DFT results

vdW-DF-cx predicts that Mo₂RhNi(110) surface (Pmmm, No. 47) (8.8 Å thick layer) has a density of states within about 0.2 eV of the Fermi level of 1.005 states/eV per atom.
PBEsol gives Rb₂PoBr₆ (Fm3̄m, No. 225) a calculated band gap of 2.38 eV.
PBEsol+SOC gives MoFe4 (I4/m) a density of states within about 0.2 eV of the Fermi level of 0.734 states/eV per atom, a largest spin moment on one atom of 2.139 μB and a largest orbital moment on one atom, in size of 0.054 μB.
MACE-MPA-0 (machine-learned potential) gives Ba₂HfZr₂O₈ (C2/m, No. 12) a bulk modulus of 97 GPa.
LDA gives In incorporated on the Sr sublattice (In_Sr) in Sr₂SnO₄ (Cmce, No. 64) (1 out of 8) a net spin moment of the cell of 0.944 μB and a largest spin moment on one atom of 0.409 μB.
r²SCAN gives a neutral Zn antisite on the Pd site (Zn_Pd) (next to 4 Mo and 8 Pd) in MoPd₆Zn (P4/mmm, No. 123) (pure-element reservoirs, 32-atom supercell) a defect formation energy of -0.17 eV.
HISS gives ordered GaP₀.₂As₀.₄Sb₀.₄(010) surface (Cm, No. 8) (8.2 Å thick layer) an electron affinity of 3.78 eV.
HSE06 predicts that Sr₂HfTe₄(010) surface (Pbam, No. 55) (19.7 Å thick layer) has a calculated smallest direct gap of 1.335 eV.
PBEsol gives HgZn₂S₃(010) surface (Fdd2, No. 43) (5.9 Å thick layer) an electron affinity of 4.04 eV.
HSEsol gives WReS₄ (Pmmn, No. 59) a calculated band gap of 0.00 eV.
HSE06 gives Ni5Cu3In4 (P3m1) a density of states within about 0.4 eV of the Fermi level of 0.362 states/eV per atom.
r²SCAN predicts that ordered Zn₀.₁Cd₀.₁Hg₀.₈S₀.₄Se₀.₆ (C222, No. 21) (remark: doubtful) has an energy of formation of -0.35 eV per atom.
r²SCAN gives Si incorporated on the Co sublattice (Si_Co) in hexagonal Co₃N (1 out of 18) a substitution energy of -0.40 eV.
r2SCAN+SOC gives V₁₁Pt(001) surface (Immm, No. 71) (6.2 Å thick layer) a work function of 4.78 eV.
HSE06 gives RhCoCuAl₃ (Amm2, No. 38) a density of states within about 0.2 eV of the Fermi level of 0.389 states/eV per atom.
PET-OMat-S (machine-learned potential) predicts that W₇Mo₅(100) surface (C2/m, No. 12) (6.7 Å thick layer) has a surface energy of 3.02 J/m².
HISS gives Zn incorporated on the Cd sublattice (Zn_Cd) in ordered Cd₀.₅Hg₀.₅Se₀.₅Te₀.₅ (P4̄m2, No. 115) (1 out of 8) a calculated widest gap near the Fermi level of 0.852 eV and a calculated gap between filled and empty levels of 0.852 eV.
r²SCAN gives N incorporated on the C sublattice (N_C) in Ti₄NbC₄ (I4/m, No. 87) (1 out of 16) a substitution energy of -1.98 eV.
PET-MAD-S 1.6 (machine-learned potential) predicts that ordered Ta₀.₅Nb₀.₅W₂(112̄0) surface (P3̄m1, No. 164) (9.0 Å thick layer) has a surface energy of 3.14 J/m².
r²SCAN predicts that the (100) surface of CsSrBi (P4/nmm) (11.4 Å film) has a surface energy of 0.36 J/m².
r2SCAN+D3(BJ)-ATM predicts that ordered SrIn₁.₅Ga₀.₅O₄ (R3̄m, No. 166) has a mean electronic relative permittivity of 3.816 and a long-wavelength refractive index (mean over directions) of 1.953.
r²SCAN gives a neutral interstitial C atom (Cᵢ) in Hf₃Zr₄N₇ (C2/m, No. 12) (calculated in a cell of 42 atoms) a density of states within about 0.4 eV of the Fermi level of 0.287 states/eV per atom.
mBEEF gives double perovskite Ba₂YOsO₆ (remark: not the ground state; doubtful: differences from other cells or methods may come from unequal k-meshes, smearings or other settings) a largest spin moment on one atom of 2.089 μB. In experiments on it, the ordered moment is 1.65 μB (for Os, at 3.5 K, by neutron diffraction, on a powder).
vdW-DF2 predicts that the (110) surface of V2CrMn (Fm-3m) (4.0 Å film) has a work function of 4.78 eV.